Computed values

When Mn3VSb2P6O24 in R3, no. 146 is calculated with r²SCAN+U, the electron effective mass for density of states calculations is 11 m_0, the effective density of states in the conduction band at 300 K is 8.7e+20 per cm³, the spacing of the two lowest conduction bands in the spin channel of the CBM is 0.00 eV, the energy separation to the opposite-spin conduction band minimum is 0.04 eV, the m_h* is 6.1 m_0 and the hole density-of-states effective mass is 7.5 m_0.

We ran HSE06 on Ta3PoI7 in P3m1, no. 156 and found that its theoretical bandgap is 1.07 eV.

We ran r2SCAN on InRu2La2 in C2/c, no. 15 and found that its avg. Bader charge (La) is 1.20 e, its avg. Bader charge (Ru) is -1.12 e and its avg. Bader charge (In) is -0.16 e.

When TaCu2Zn3 in P4/mmm is calculated with r2SCAN, the absorption cross section per unit volume of a small sphere in water from 400 to 700 nm is 18 μm²/μm³ and the absorption cross section per unit volume of a small sphere in water from 700 to 1350 nm is 5.2 μm²/μm³.

When Al4CoCa2Ge2 in I4/mmm, no. 139 is calculated with r2SCAN, the number of electrons in occupied 4p states per Ge atom is 3.6 and the occupied Ge 4p band center relative to the Fermi level is -2.51 eV.

We ran r2SCAN on CaIr3Si7 in R-3c and found that its mean interband ε″ (800–2500 nm) is 13.

When LaKO2 in R-3m, no. 166 is calculated with HSE06, the theoretical bandgap is 5.23 eV.

In experiments on Cr2Cs3Cl9 (P63/mmc), the volume is 28.91 Å³/atom (diffraction). When Cr2Cs3Cl9 in P63/mmc, no. 194 is calculated with r²SCAN+U+rVV10, the average volume per atom is 28.1 A^3/atom.

We ran r²SCAN+rVV10 on C7H4Cl2O in P21/c, no. 14 and found that its average volume per atom is 11.7 A^3/atom.

We ran r2SCAN on CuScSnS3 in Cmc21 and found that its avg. Bader charge (Cu) is 0.47 e, its avg. Bader charge (Sc) is 1.84 e, its avg. Bader charge (Sn) is 1.14 e and its avg. Bader charge (S) is -1.15 e.

When Na2Mg5P4O16 in P-1, no. 2 is calculated with r2SCAN, the shear modulus μ is 56.0 GPa, the elastic modulus is 138 GPa, the Poisson's ratio (μ) is 0.24, the mass per unit volume is 3.01 g/cc, the bulk modulus of elasticity is 83.9 GPa and the universal elastic anisotropy index is 0.54.

When CuSrSbSe3 in P21/m, no. 11 is calculated with r²SCAN+rVV10, the energy above the convex hull is 49 meV atom⁻¹, the cohesive energy per atom is 3.74 eV/atom, the mass per unit volume is 5.58 g/cc and the SOC-corrected formation energy is -0.908 eV/atom.

When HfTa2Se6 in C2/m is calculated with r²SCAN+rVV10, the real part of the dielectric constant at a wavelength of 633 nm is -0.37 and the imaginary part of the relative permittivity at 633 nm is 9.7.

When Pt9La2Ba in R-3m, no. 166 is calculated with r2SCAN, the reflectance (λ = 450 nm) is 53 %, the reflectance (λ = 550 nm) is 57 %, the reflectance (λ = 633 nm) is 59 % and the reflectance (λ = 650 nm) is 59 %.

When NiKBr3 in P63/mmc, no. 194 is calculated with r²SCAN+U+rVV10, the ΔH_f is -1.17 eV/atom.

When Ni2YbP2 in I4/mmm, no. 139 is calculated with r2SCAN, the shear modulus μ is 83.7 GPa, the elastic modulus is 210 GPa, the Poisson's ratio (μ) is 0.26, the mass per unit volume is 8.54 g/cc, the bulk modulus of elasticity is 143 GPa and the universal elastic anisotropy index is 0.28.